Crystal & Symmetry & System & Method & Remark & Result & experiment \\
\hline
trigonal LaMn₂O₆ (lanthanum manganese oxide) & P3̄1m & - & DFT-PBEsol & - & elastic constant C13 104.5 GPa; elastic constant C33 196.2 GPa; elastic constant C44 46.77 GPa; largest spin moment on one atom 2.056 μB; Poisson's ratio (Hill average) 0.355; longitudinal speed of sound in a polycrystal 6.449 km/s & - \\
cinnabar-type cadmium telluride & - & uniaxially strained by -0.5% along [11̄00] & DFT (LDA) & - & volume 27.9 Å³ per atom & unstrained CdTe (F-43m): volume 34.01 Å³/atom (diffraction) \\
tetragonal InSb₂O₄Br & P4/mmm & - & DFT (LDA) & - & hole mass (harmonic mean over directions) 0.656 m_e; median energy of the optical transitions 5.384 eV & - \\
In3GaP4 & R3m & - & PET-OMat-S (machine-learned potential) & - & formation energy -0.25 eV per atom & - \\
orthorhombic Ba₂Cu₂In intermetallic & Immm & - & rev-vdW-DF2 & - & volume 28.7 Å³ per atom & - \\
FePd3Al4 & P4/mmm & - & SevenNet-0 (machine-learned potential) & - & bulk modulus 148 GPa & - \\
tetragonal AgInAt₄ & I4̄ & (001) in-plane biaxial strain of -1.6% & DFT (r2SCAN) & - & volume 45.5 Å³ per atom & - \\
tetragonal IrSe₂ (iridium diselenide) & P4₂/mnm & - & hybrid DFT (HSE06) & - & volume 20.3 Å³ per atom & IrSe2 (Pnma): volume 19.35 Å³/atom (diffraction) \\
rhombohedral CaTiSb₂ (calcium titanium antimonide) & R3m & - & AM05 & without LO-TO splitting & highest zone-center phonon 226 cm⁻¹ & - \\
trigonal BaSr₂Sb₂ (barium strontium antimonide) & P3̄m1 & - & revPBE0 & - & volume 43.8 Å³ per atom & - \\
tetragonal MgYNO & P4/mmm & - & DFT-PBEsol & doubtful & hole mass (harmonic mean over directions) 0.302 m_e & - \\
rhombohedral TiSiC₂ & R3m & (0001) in-plane biaxial strain of -1% & DFT-PBEsol & without LO-TO splitting & highest zone-center phonon 820 cm⁻¹ & - \\
cubic MgZrFe₄ intermetallic & F4̄3m & - & EAM (force field) & - & longitudinal speed of sound in a polycrystal 6.727 km/s; transverse speed of sound in a polycrystal 3.627 km/s; elastic Debye temperature 499.9 K & - \\
wurtz-kesterite Ag₂ZnSiS₄ & - & uniaxially strained by -2% along [001] & r2SCAN+D3(BJ) & - & volume 20.4 Å³ per atom & - \\
tetragonal Sc₃Rh₂Zn intermetallic & P4/mmm & - & DFT-PBEsol & - & formation energy -0.79 eV per atom & - \\
B2 AuZn & Pm3̄m & - & r2SCAN+rVV10 & - & density of states within about 0.2 eV of the Fermi level 0.222 states/eV per atom; mean Fermi velocity 15.87 10⁵ m/s & - \\
BaCu2HfSe4 & I222 & - & DFT (r2SCAN) & - & electron effective mass 0.55 electron masses & - \\
rhombohedral Sc₃In₃AlN₇ (scandium indium aluminum nitride) & R3m & - & GW (G0W0 from r2SCAN) & - & calculated band gap 2.17 eV & - \\
Pb5S4Se & I4/mmm & - & PET-OMAD-S (machine-learned potential) & - & formation energy -0.54 eV per atom & - \\
cubic Fr₂LuAgBr₆ (francium lutetium silver bromide) & Fm3̄m & uniaxially strained by -0.75% along [110] & DFT-PBEsol & without LO-TO splitting & highest zone-center phonon 185 cm⁻¹ & - \\
CdI2-type vanadium diiodide & P3̄m1 & uniaxially strained by +3% along [11̄00] & rVV10 & - & volume 32.7 Å³ per atom & - \\
cubic Ba₂LuBiO₆ (barium lutetium bismuth oxide) & Fm3̄m & - & DFT (r2SCAN) & - & volume 15.5 Å³ per atom & - \\
cubic Sc₄Rh₄Te₃S & P4̄3m & - & PET-OMat-S (machine-learned potential) & - & formation energy -1.00 eV per atom & - \\
orthorhombic V₅Pd intermetallic & Cmmm & - & hybrid DFT (HSE06) & - & formation energy -0.14 eV per atom & - \\
trigonal HfPbSe₃Te & P3m1 & (0001) in-plane biaxial strain of +2.4% & r2SCAN+D3(BJ) & - & lowest optical phonon at the zone centre (negative if imaginary) 17.60 cm⁻¹ & - \\
orthorhombic Ba₃CdO₄ (barium cadmium oxide) & Cmmm & - & SOGGA & without LO-TO splitting & highest zone-center phonon 441 cm⁻¹ & - \\
corundum-type V2O3 & R-3c & -1.2% biaxial strain in the (10-10) plane & OFR2 & - & density of states within about 0.2 eV of the Fermi level 0.550 states/eV per atom; spin polarisation near the Fermi level 94.98 %; largest spin moment on one atom 1.870 μB & unstrained V2O3 (R-3c): ordered moment 1.2 μB (for V) \\
Zn4SeS2Te & Cm & +2.4% uniaxial strain along [100] & DFT-PBEsol & - & volume 22.3 Å³ per atom & - \\
monoclinic Ga₂SeTe₂ & Cm & - & hybrid DFT (HSE06) & - & calculated band gap 1.95 eV & Ga2SeTe2 (defect zincblende with ordered vacancy planes, F-43m): band gap 1.22 eV (optical transmission and reflectance) \\
tetragonal Y₂VPO₈ & I4̄m2 & - & DFT-PBEsol & - & electron effective mass 1.76 electron masses & - \\
NiPd4Al5 & P4/mmm & - & DFT (r2SCAN) & - & phonon-limited resistivity at 300 K 8.0 μΩ cm & - \\
Sr2AlSbO6 & I4/m & - & DFT (r2SCAN) & - & formation energy -2.79 eV per atom & - \\